First-principles data

According to r2SCAN meta-GGA, rock-salt barium telluride [#225] (-2.4% uniaxial strain along [001]) has a volume of 44 Å³ per atom. Measurements on unstrained BaTe (Fm-3m) find a volume of 42.62 Å³/atom (diffraction).

According to DFT (PBEsol), ordered Ga0.25Al0.75P0.25Sb0.75 [#8] has a computed band gap of 0.4 eV.

At the DFT (PBE) level, ordered Sn0.5Ge0.25Si0.25 [#6] shows a density of states within about 0.4 eV of the Fermi level of 0.093 states/eV per atom.

At the LDA (VWN) level, ZrPtS4 [#10] (+1% uniaxial strain along [001]) shows a computed smallest direct gap of 0.692 eV.

At the PET-OMat-S (machine-learned potential) level, lanthanum orthotellurate [#148] shows a volume of 15 Å³ per atom.

At the SevenNet-0 (machine-learned potential) level, GeSi2 [#12] (-4.5% biaxial strain in the (001) plane, other dimensions held) shows an energy relative to the unstrained cell of 55.03 meV/atom and a mean in-plane stress, positive in tension of -10.09 GPa.

According to DFT (PBEsol), an atomically thin sheet of ordered GeS0.5Se0.5 (remark: without LO-TO splitting) has a top optical phonon of 311 cm⁻¹.

According to PET-OMAD-S (machine-learned potential), PtNiSi2 [#31] (-3% uniaxial strain along [010]) has a volume of 13 Å³ per atom.

At the SevenNet-l3i5 (machine-learned potential) level, In4AlP5 [R3m] shows a lowest optical phonon at the zone centre (negative if imaginary) of 46.49 cm⁻¹.

At the PET-MAD-S 1.6+D3(BJ) (machine-learned potential) level, Na2TaNbO6 [Fm-3m] (at 12 GPa) (remark: without LO-TO splitting) shows a top optical phonon of 1038 cm⁻¹.

At the HSE06@PBE level, zinc-blende CdS [F-43m] (at 8 GPa) shows a computed band gap of 2.3 eV. In the lab, CdS (zincblende, F-43m) at ambient pressure shows a band gap of 2.4 eV (300 K, direct).

According to rigid-ion Morse (force field), zirconium silicate [#4] has a volume of 18 Å³ per atom. When ZrSiO4 (I41/amd) is measured, the volume is 10.94 Å³/atom (diffraction).

According to revPBE, ScLuO3 [#156] has a hole mass (harmonic mean over directions) of 0.869 m_e.

According to HSE06 hybrid DFT, PbGeSSe [#160] (on the lattice of PbSnSSe) has a computed band gap of 1.0 eV.

According to r2SCAN+rVV10, NaCl-type tin antimonide (+2.4% biaxial strain in the (001) plane) has a lowest optical phonon at the zone centre (negative if imaginary) of 16.46 cm⁻¹.

According to r2SCAN meta-GGA, LaVSn2O7 [#67] has a largest spin moment on one atom of 1.830 μB.

At the DFT-LDA level, Ga3Al2BN6 [Cm] (at 6 GPa) shows a mean electron mass of 0.31 electron masses.

At the DFT (PBEsol) level, Sc4YInN6 [#6] shows an energy of formation of -1.6 eV per atom.

According to r2SCAN meta-GGA, ordered Sn0.2Ge0.8Se0.2Te0.8 [#8] (remark: doubtful) has a hole mass (harmonic mean over directions) of 0.202 m_e.

According to DFT (PBE), Ta3Mo2CrN6 [#156] (+1% biaxial strain in the (0001) plane) has a density of states within about 0.4 eV of the Fermi level of 0.452 states/eV per atom.

At the r2SCAN meta-GGA level, TiNi2In [#225] (+1.5% biaxial strain in the (001) plane, other dimensions held) shows a mean distance to the nearest neighbour of 2.656 Å, a shortest distance from In to its first shell of neighbours of 2.656 Å and a longest distance from In to its first shell of neighbours of 2.656 Å.

According to DFT (PBEsol), Na2FeO3 [Cmc21] (+1% biaxial strain in the (001) plane) has a lattice constant a of 10.32 Å, a lattice constant b of 6.548 Å, a lattice constant c of 5.005 Å, a density of 2.941 g/cm³, a mean distance to the nearest neighbour of 1.938 Å and a shortest distance from Na to its first shell of neighbours of 2.321 Å.

According to HSE06 hybrid DFT, ordered In0.5Ga0.25Al0.25Sb0.25As0.75 [#25] (-2% uniaxial strain along [010]) has a computed smallest direct gap of 0.895 eV.

At the PBE+D3(BJ) level, CsSnBr2I [#38] (+1% uniaxial strain along [001]) shows an energy relative to the unstrained cell of 0.324 meV/atom and a uniaxial stress, positive in tension of 0.238 GPa.

According to PET-OMAD-S (machine-learned potential), ZnSiSb2 [R3m] has a lowest optical phonon at the zone centre (negative if imaginary) of 41.14 cm⁻¹.

According to PBE+D3(BJ), TiMoS4 [#10] (+1% biaxial strain in the (001) plane) has a volume of 18 Å³ per atom.

According to DFT-LDA, GeSiO4 [C2] (+1.6% biaxial strain in the (001) plane) has an energy relative to the unstrained cell of 1.011 meV/atom and a mean in-plane stress, positive in tension of 0.979 GPa.

At the PET-OMat-S (machine-learned potential) level, rhombohedral BiFeO3 [R3c] (+3.6% biaxial strain in the (0001) plane) shows an energy relative to the unstrained cell of 28.58 meV/atom and a mean in-plane stress, positive in tension of 9.232 GPa.

At the r2SCAN meta-GGA level, LaRu3Si2 [#191] (at 4 GPa) (remark: doubtful: it relaxed to a cell whose proportions differ from the given one's by over 8%) shows a volume of 16 Å³ per atom. Experimentally, LaRu3Si2 (P63/m) at ambient pressure has a volume of 16.55 Å³/atom (diffraction).

At the PET-OMat-S (machine-learned potential) level, VWN2 [Pmn21] (+4.5% biaxial strain in the (001) plane) shows an energy relative to the unstrained cell of 31.10 meV/atom and a mean in-plane stress, positive in tension of 9.862 GPa.

At the DFT-LDA level, MnPdNi2 [#47] (on the lattice of MnFeNi2) shows a density of states within about 0.4 eV of the Fermi level of 1.169 states/eV per atom and a largest spin moment on one atom of 2.612 μB.

According to DFT (PBEsol), Cd2ZnS2Se [#44] (-2.4% uniaxial strain along [010]) has a volume of 24 Å³ per atom.